{"compound": "CaSnTeO6", "space_group": "P312", "method": "r²SCAN", "bulk modulus K [GPa]": 107}
{"compound": "BaCoIrGe2", "space_group": "I-4m2, tetragonal", "method": "r²SCAN", "bulk modulus K [GPa]": 69}
{"compound": "ScAg2In4", "space_group": "P4/mmm, tetragonal", "method": "r²SCAN", "bulk modulus K [GPa]": 70}
{"compound": "SrIn2Te2Se2", "space_group": "Cccm, orthorhombic", "method": "r²SCAN+rVV10", "bulk modulus K [GPa]": 28}
{"compound": "La3PdAg2In3", "space_group": "P-62m, hexagonal", "method": "r²SCAN", "bulk modulus K [GPa]": 68}
{"compound": "NaY(CO3)F2", "space_group": "Pnma, orthorhombic", "method": "r²SCAN", "bulk modulus K [GPa]": 76}
{"compound": "V4Mo3Ir", "space_group": "P4/mmm, tetragonal", "method": "r²SCAN", "bulk modulus K [GPa]": 255}
{"compound": "As3Se2", "space_group": "R-3m", "method": "r²SCAN+rVV10", "bulk modulus K [GPa]": 42}
{"compound": "Sc2ZrFeCu2Al3", "space_group": "Amm2", "method": "r²SCAN", "bulk modulus K [GPa]": 107}
{"compound": "C6H15AgF6N3P", "space_group": "P-1, triclinic", "method": "r²SCAN+rVV10", "bulk modulus K [GPa]": 19}
{"compound": "Ag2C2O5", "space_group": "P1", "method": "r²SCAN", "bulk modulus K [GPa]": 46}
{"compound": "BiVO3", "space_group": "P21/c, monoclinic", "method": "r²SCAN+U", "bulk modulus K [GPa]": 179, "experiment": "BiVO3 (Pm-3m): bulk modulus = 165 GPa (synchrotron powder XRD on decompression in a diamond anvil cell)"}